When Mg₃PbF₈ (Cmmm) is calculated with PET-MAD-S 1.6 (machine-learned potential) (remark: without LO-TO splitting), the top optical phonon is 469 cm⁻¹.
When 2H-WSe₂ (under 1 GPa) is calculated with PBEsol0, the calculated smallest direct gap is 2.906 eV. Measurements on WSe2 (P63/mmc) at ambient pressure find a smallest direct gap of 1.69 eV (0 K, reflectance of the A exciton).
When cubic SnP (uniaxial strain ∥ [001]: -4.5%) is calculated with r2SCAN (remark: without LO-TO splitting), the top optical phonon is 251 cm⁻¹.
When BeCl₂ (P3̄m1) is calculated with PBE+D3(BJ), the lowest optical phonon at the zone centre (negative if imaginary) is 129.8 cm⁻¹ and the mean electronic relative permittivity is 3.568.
When TlGaBi₂ (P4/mmm) (biaxial ε_∥ = +1%, (001) plane) is calculated with PBEsol, the strain normal to the (001) plane is -1.373 %.
We ran MACE-MPA-0 (machine-learned potential) on Na₂ZnPbO₄ (I4̄m2) (under 3 GPa) and found that its shear modulus (Hill average) is 52.24 GPa, its Young's modulus (Hill average) is 132.4 GPa, its elastic constant C11 is 187.7 GPa, its elastic constant C12 is 43.05 GPa, its elastic constant C13 is 60.40 GPa and its elastic constant C33 is 151.6 GPa.
We ran PBE on AgAlSeS (I2₁2₁2₁) (biaxial ε_∥ = -2%, (001) plane) and found that its volume is 23.0 Å³ per atom.
We ran PW91 on Ni (Fm3̄m) (antiferromagnetic order between adjacent (111) planes) and found that its largest spin moment on one atom is 0.093 μB. Experiment gives Ni (fcc, Fm-3m) an ordered moment of 0.6 μB (for Ni, 0 K, neutron diffraction).
When ordered Mg₀.₂₅Zn₀.₅Hg₀.₂₅Se (Pmm2) (biaxial ε_∥ = +1%, (001) plane) is calculated with HSE06@PBE, the calculated smallest direct gap is 1.530 eV.
When ordered HgS₀.₅Se₀.₅ (P3m1) is calculated with PBEsol, the density is 7.803 g/cm³, the mean distance to the nearest neighbour is 2.578 Å, the lattice constant a is 4.252 Å, the lattice constant c is 6.963 Å and the mean distance from the Hg site to its 4 nearest neighbours is 2.607 Å.
When an ultrathin sheet of ZrVSb₂Cl₂ is calculated with WC, the density of states within about 0.2 eV of the Fermi level is 0.587 states/eV per atom.
We ran PBEsol on WCrN₂ (P3m1) and found that its density is 10.08 g/cm³, its mean distance to the nearest neighbour is 1.874 Å, its lattice constant a is 2.985 Å, its lattice constant c is 5.636 Å and its mean distance from the Cr site to its 4 nearest neighbours is 1.834 Å.
We ran PBEsol on CsCl-type PdMg (Pm3̄m) and found that its volume is 15.6 Å³ per atom. Experimentally, it has a volume of 15.78 Å³/atom (diffraction).
We ran PBEsol on ordered Ge₀.₅Sn₀.₂₅Si₀.₂₅O₂ (Immm) (biaxial ε_∥ = -1.6%, (010) plane) and found that its volume is 9.5 Å³ per atom.
We ran r2SCAN on Sr₂SnTiO₆ (P4/mmm) (initial space group P4mm) and found that its energy relative to the P4/mmm structure is 0.00 meV/atom.
We ran BLYP on LiFeP (P4/nmm) and found that its density of states within about 0.2 eV of the Fermi level is 0.514 states/eV per atom.
We ran PBEsol on ScBN₂ (P3m1) and found that its energy of formation is -0.83 eV per atom.
When TiGe₂ (Cmcm) is calculated with PBE, the energy of formation is -0.41 eV per atom.
We ran rev-vdW-DF2 on B₃N₂P (Cm) and found that its volume is 9.7 Å³ per atom.
When HfWS₅ (I4mm) is calculated with LDA (remark: doubtful: it includes the strain energy of another functional's geometry), the energy of formation is -0.54 eV per atom.
When CsRbHfCl₆ (F4̄3m) is calculated with HSE06, the calculated smallest direct gap is 5.572 eV.
When WVSeTe₃ (P3m1) (under biaxial strain of +2.4% in the (0001) plane, other dimensions fixed) is calculated with r2SCAN, the density of states within about 0.2 eV of the Fermi level is 0.096 states/eV per atom, the spin polarisation near the Fermi level is 36.99 % and the largest spin moment on one atom is 1.234 μB.
When ordered CoGa₀.₅Al₀.₅ (P4/mmm) (biaxial ε_∥ = -0.8%, (100) plane) is calculated with WC, the calculated band gap is 0.00 eV.
When Sr₂SnS₄ (Ama2) (biaxial ε_∥ = +1.2%, (010) plane) is calculated with mBJ, the mean electron mass is 0.88 electron masses.
We ran PET-MAD-S 1.6+D3(BJ) (machine-learned potential) on La₂PbS₄ (I4̄2d) (uniaxial strain ∥ [110]: +3%) and found that its energy relative to the unstrained cell is 2.921 meV/atom and its uniaxial stress, positive in tension is 1.004 GPa.
When 2H-AlN (uniaxial strain ∥ [112̄0]: +1%) is calculated with HSE06@PBE, the calculated smallest direct gap is 5.311 eV. In experiments on unstrained AlN (wurtzite, P63mc), the band gap is 6.2 eV (300 K, direct).
We ran PW91 on SmO (F4̄3m) (under 12 GPa) (remark: doubtful: it includes the strain energy of another functional's geometry) and found that its enthalpy relative to the rocksalt structure is 365.9 meV/atom.
We ran LDA on cubic ZrO2 (Fm-3m) (remark: doubtful: it includes the strain energy of another functional's geometry) and found that its energy of formation is -3.84 eV per atom. In experiments on ZrO2 (baddeleyite, P21/c), the formation enthalpy is -1100.6 kJ/mol (298 K).
We ran LDA on LiNbS2 (P-6m2) and found that its density of states within about 0.4 eV of the Fermi level is 0.326 states/eV per atom.
We ran r2SCAN on CdSnMgO₃ (Pmm2) and found that its hole mass (harmonic mean over directions) is 1.300 m_e.
We ran PBE on CsI (Pm3̄m) (fixed TlI cell) and found that its Poisson's ratio (Hill average) is 0.295, its longitudinal speed of sound in a polycrystal is 3.090 km/s, its transverse speed of sound in a polycrystal is 1.665 km/s and its elastic Debye temperature is 162.9 K. As measured, unstrained CsI (CsCl structure, Pm-3m) has a transverse speed of sound of 1.267 km/s (polycrystal, derived from elastic constants and density, VRH average). As measured, unstrained CsI (CsCl type, Pm-3m) has a longitudinal speed of sound of 2.225 km/s (286 K, Hill average from single-crystal constants, ultrasonic pulse) and a Debye temperature of 127 K (298 K). As measured, unstrained CsI (cubic, Pm-3m) has a Poisson's ratio of 0.27 (293 K, polycrystalline average calculated from single-crystal elastic data).
We ran HSE06 on NaYAsBr (R3m) (biaxial ε_∥ = -2%, (0001) plane) and found that its calculated smallest direct gap is 2.708 eV.